Simulation summary

vdW-DF2 gives monoclinic GeP (C2/m) an a of 16.447 Å, a unit cell dimension b of 3.782 Å, a unit cell dimension c of 9.788 Å and a unit-cell angle β of 104.03 deg. Experiment gives GeP (C2/m) a = 15.195, b = 3.634, c = 9.194 Å (single crystal, single-crystal X-ray diffraction, on the paper's own axes).
vdW-DF2 gives CuBaTeF (P4/nmm) an a of 4.585 Å and a unit cell dimension c of 9.676 Å. In experiments on it, a = 4.43, c = 9.371 Å (cell quoted from ICSD entry 245624).